[r2SCAN] carborundum (Pa-3, No. 205): V/N = 10.0 Å^3/atom; vs experimental value: SiC (R3m): volume 10.33 Å³/atom (diffraction)
[r²SCAN+U] Ca2Ni3O8 (C2/m): V/N = 11.0 Å^3/atom